- Ti$_2$N (P$\bar{3}$1m, trigonal): DFT-PBEsol density of electronic states g(E) within roughly 0.2 eV on either side of the Fermi level 0.832 states/eV per atom, Voigt–Reuss–Hill shear modulus 105.7 GPa, modulus of elasticity (Hill average) 272.4 GPa, c$_{11}$ 379.5 GPa, c$_{12}$ 136.9 GPa, c$_{13}$ 132.1 GPa
- Ti3InN (Pmmm), on the lattice of Zr3InN: DFT (LDA) density of electronic states g(E) within roughly 0.2 eV on either side of the Fermi level 0.888 states/eV per atom
- FePt (P4/nmm, tetragonal): AM05 density of electronic states g(E) within roughly 0.2 eV on either side of the Fermi level 0.757 states/eV per atom, average v$_F$ 3.958 10⁵ m/s, spin polarisation near the Fermi level -33.04 %, maximum atom-resolved spin moment 2.838 μ_B [experiment: FePt (P4/mmm): ordered moment = 2.8 μB (for Fe)]
- HfRu2In (P4/mmm): PBEsol+SOC density of electronic states g(E) within roughly 0.2 eV on either side of the Fermi level 0.620 states/eV per atom
- Ta4W (R-3m): r2SCAN+SOC density of electronic states g(E) within roughly 0.2 eV on either side of the Fermi level 1.018 states/eV per atom
- Cd$_4$S$_2$SeTe (P4mm, tetragonal): DFT-PBEsol density of electronic states g(E) within roughly 0.2 eV on either side of the Fermi level 0.134 states/eV per atom
- Zr3AuZn2 (P4mm): hybrid DFT (HSE06) density of electronic states g(E) within roughly 0.2 eV on either side of the Fermi level 0.301 states/eV per atom
- Ti$_3$TaSn$_2$ (P$\bar{3}$m1, trigonal): PBEsol+SOC density of electronic states g(E) within roughly 0.2 eV on either side of the Fermi level 0.771 states/eV per atom